Simulation summary

formula & symmetry & case & functional & remark & calculated energy band gap [eV] & experiment \\
\hline
ZrSc2BaO6 & P21/c & - & hybrid DFT (HSE06) & - & 4.70 & - \\
SnAs & Fm-3m & on the lattice of SnSb & r2SCAN+rVV10 & - & 0.00 & - \\
SnZn3Hf4O12 & Im-3 & +2.4% uniaxial strain along [110], other dimensions held & DFT (PBEsol) & - & 3.40 & - \\
MoAsBr & R3m & - & GW (G₀W₀@PBE) & - & 0.70 & - \\
CuAgS & Cmcm & -1.2% biaxial strain in the (010) plane & hybrid DFT (HSE06) & doubtful: the step to a band edge, which was taken from another method's bands, may not hold here & 0.88 & unstrained CuAgS (room-temperature orthorhombic (beta), Cmc21): band gap 0.9 eV (optical diffuse reflectance) \\
AlInO3 & R32 & - & PBE0 & - & 4.68 & - \\
MoLaMgTlO6 & F-43m & - & HSE06@PBE & - & 2.20 & - \\
Sn4S7Se & Cm & -2% uniaxial strain along [001] & PBE+D3(BJ) & - & 1.00 & - \\
CrWO4 & Cmmm & - & LAK & - & 0.00 & - \\
Hf4CN3 & Pm-3m & at 7.5 GPa & LDA (VWN) & - & 0.00 & - \\
HfSiO4 & P2 & - & HSEsol & - & 6.37 & HfSiO4 (amorphous): band gap 6.0 eV \\
W2C & P-31m & -1.2% biaxial strain in the (10-10) plane & DFT (r2SCAN) & - & 0.00 & unstrained W2C (hexagonal): band gap 0 eV (a metal, no gap) \\
Zn3Nb & Pm-3m & on the lattice of MnZn3 & LDA+SOC & - & 0.00 & - \\
HfSe2 & P-3m1 & at 2 GPa & DFT (r2SCAN) & - & 0.29 & HfSe2 (P-3m1): band gap 1.13 eV (n-type) \\
MoTiH & Cm & -3% uniaxial strain along [001] & WC & - & 0.00 & - \\
Cs2HfS3 & P21/m & -2.25% uniaxial strain along [001], other dimensions held & DFT (PBEsol) & - & 1.43 & - \\